Hf₂MnPt₉ (space group P4/mmm), ferromagnetic (110) planes stacked antiferromagnetically
functional: DFT (PBEsol)
magnetic moment: 0.00 μB/atom

Y2Ga2Se (space group R-3m), +3% biaxial strain in the (0001) plane, other dimensions held
functional: DFT (r2SCAN)
density of states within about 0.2 eV of the Fermi level: 0.223 states/eV per atom
energy relative to the unstrained cell: 24.48 meV/atom
mean in-plane stress, positive in tension: 5.583 GPa

TaMoN (space group P4/nmm)
functional: DFT-LDA
remark: doubtful: it includes the strain energy of another functional's geometry
formation energy: -1.04 eV/atom

LuYAl₆ (space group P4/mmm)
functional: PET-OMAD-S (machine-learned potential)
volume: 18.5 Å³/atom

MoCo₂Al (space group Fm-3m), udud magnetic order
functional: WC
remark: doubtful
density of states within about 0.4 eV of the Fermi level: 1.093 states/eV per atom

LaFeO₃ (lanthanum ferrite) (space group P4/mbm)
functional: DFT (r2SCAN)
density of states within about 0.2 eV of the Fermi level: 0.249 states/eV per atom
spin polarisation near the Fermi level: -14.37 %
largest spin moment on one atom: 3.891 μB
measured: LaFeO3 (Pnma): ordered moment 4.4 μB (for Fe, 110 K, neutron powder diffraction)

ZrCu₆Al (space group P4/mmm), in the ZrPt₆Al lattice
functional: DFT-LDA
density of states within about 0.2 eV of the Fermi level: 0.619 states/eV per atom

Zn₂Cd₂S₂SeTe (space group Aem2)
functional: PET-OMat-S (machine-learned potential)
bulk modulus: 50 GPa